Simulation summary

With PBEsol, we obtain for a (0 0 1) slab of α-MoSi2 [#139] (3.9 Å thin film) an electronic density of states near the Fermi level (within about 0.2 eV) of 1.258 states/eV per atom. With PBE, we obtain for a C substitutional on N (site 3 of 3) in Zr7HfN8 [#12] (x_C = 12.5%) a cell length a of 11.28 angstrom, a lattice constant b of 6.513 angstrom, a unit-cell parameter c of 5.636 angstrom, a mean dopant-site bond length (CN = 6) of 2.285 angstrom and a relative variation of the volume per atom of 1.024 %. With PBEsol, we obtain for a Zn substitutional on In in InZr2C MAX phase (1 of 8 replaced) an electronic density of states near the Fermi level (within about 0.4 eV) of 0.407 states/eV per atom. Calculations on a two-dimensional structure of SnTiZrHfS8 with PBEsol yield an E_vac − E_CBM of 5.7 eV. With PBEsol, we obtain for CdSe [#225] an atomic volume of 22 Å3/atom. In experiments on CdSe (P63mc), the volume is 28.05 Å³/atom (diffraction). Calculations on a (1 0 0) slab of NiPd2RuGe2 [#129] (7.3 Å thin film) with PBE yield a surface energy σ of 1.4 J m⁻². With LDA, we obtain for a (001) film of TiO2 (about 9 Å thick, with S for the outermost O) an E_vac − E_CBM of 5.8 eV. Calculations on a neutral Se-site vacancy (site 2 of 3) in In4Se3S [#156] (32-site supercell, all Δμ = 0 relative to the elemental phases) with PBE+D3(BJ) (remark: doubtful) yield a ΔEf of 2.3 eV. With PBE, we obtain for a neutral Li-site vacancy in LiNbO3-type TaLiO3 (40-site supercell, all Δμ = 0 relative to the elemental phases) a ΔEf of 4.9 eV. Calculations on a neutral Nb-site vacancy in WNbS4 [#187] (24-site supercell, all Δμ = 0 relative to the elemental phases) with vdW-DF-C09 (remark: doubtful: it includes the strain energy of another functional's geometry) yield a ΔEf of 5.6 eV. Calculations on a neutral P-site vacancy in Nb2Hf2C2PN [#139] (periodic cell with 32 atoms) with r2SCAN yield an electronic density of states near the Fermi level (within about 0.4 eV) of 0.372 states/eV per atom. Calculations on TaHfO4 [#123] with PW91 yield an electronic density of states near the Fermi level (within about 0.2 eV) of 0.717 states/eV per atom. Calculations on a neutral Hf antisite on the Ti site in a sheet of TiHf2S6 (periodic cell with 36 atoms) with HSE06 yield a calculated largest eigenvalue gap in the neighborhood of the Fermi level of 1.499 eV and a calculated energy separation between the highest filled and lowest empty states of 1.499 eV. Calculations on a thin (101)-oriented layer of FeNi (roughly 10 Å in thickness, a {111} face of the cubic parent, outermost iron substituted with ruthenium) with PBE yield a vacuum work function of 5.2 eV. With PBE, we obtain for a neutral Mg-site vacancy in gamma-MgH2 (H-rich limit, 24-atom supercell) a ΔEf of 1.9 eV. With PBE+D3(BJ), we obtain for a (11-20) slab of alpha-AlLiO2 [#166] (5.7 Å thin film) an ionization potential (IP) of 6.0 eV. With LDA, we obtain for a two-dimensional structure of B2O3 [#167] (3 ML) a me* of 0.54 m_e. Calculations on Pt2NbTaSSe7 [#6] with PBE+D3(BJ) yield a formation energy per atom of -0.5 eV/atom. Calculations on GaInPSb [#26] with PET-MAD-S 1.6+D3(BJ) (machine-learned potential) yield a formation energy per atom of -0.3 eV/atom. With AM05, we obtain for a (1 0 0) slab of TiZrSi2 [#31] (5.6 Å thin film) a vacuum work function of 3.6 eV. Calculations on the (110) surface of Co2Pd [I4/mmm] (9.2 Å film) with PET-OMat-S (machine-learned potential) yield a surface energy σ of 1.9 J m⁻². With r2SCAN, we obtain for a (0 1 0) slab of MgCaSi [#62] (6.6 Å thin film) (remark: doubtful: it includes the strain energy of another functional's geometry) a surface energy σ of 1.1 J m⁻². With revTPSS, we obtain for a (0 1 0) slab of diaspore-type HGaO2 (7.4 Å thin film) an E_vac − E_CBM of 3.9 eV. With PBE, we obtain for a thin (0001)-oriented layer of Cd2SrP2 (ca. 15 Å thick, in the ordered crystal's own setting) a cell length a of 4.384 angstrom, an average nearest-neighbor distance of 2.728 angstrom and a thickness t measured between outermost atomic centres of 12.34 angstrom. Calculations on the (100) surface of VReSi4 [C2/m] (3.9 Å film) with PBEsol yield an electronic density of states near the Fermi level (within about 0.2 eV) of 1.391 states/eV per atom. With MACE-MPA-0+D3(BJ) (machine-learned potential), we obtain for Hg7SeSTe5 [#8] a vt (polycrystal) of 1.230 km/s and a Debye temperature ΘD from the average sound velocity of 128.5 K. With PBEsol, we obtain for Sn5SSe4 [R-3m] an atomic volume of 26 Å3/atom. With B3LYP, we obtain for a neutral P-site vacancy (next to 1 Ga and 3 In) in GaIn2P3 [#156] (24-atom supercell under +0.5% (0001) biaxial strain ({111} of the parent cubic lattice)) (remark: doubtful) a total spin moment per cell of 0.500 Bohr magnetons and a maximum local spin moment of 0.061 Bohr magnetons. Calculations on a (1 1 1) slab of W [#229] (10.9 Å thin film) with MACE-MPA-0 (machine-learned potential) yield a surface energy σ of 4.0 J m⁻². In experiments on W (bcc, Im-3m), the mean surface energy is 2.8 J/m². With HSE06, we obtain for the (11-20) surface of Ga3Al2P4As [R3m] (7.9 Å film) an ionization potential (IP) of 5.9 eV. Calculations on a Ga substitutional on Ge in GeSi2O6 [#5] (1 of 4 replaced) with PBE (remark: doubtful: it includes the strain energy of another functional's geometry) yield an energy of substitution of 1.9 eV. Calculations on a (0 0 1) slab of monoclinic WNiO4 (4.9 Å thin film) with SevenNet-l3i5 (machine-learned potential) yield a surface energy σ of 1.1 J m⁻².